Calculated properties

crystal & space group & case & method & volume [Å³ per atom] & observed \\
\hline
ScBiO3 & R-3 & at 2 GPa & PBEsol & 13.4 & ScBiO3 (C2) at ambient pressure: volume = 13.73 Å³/atom (diffraction) \\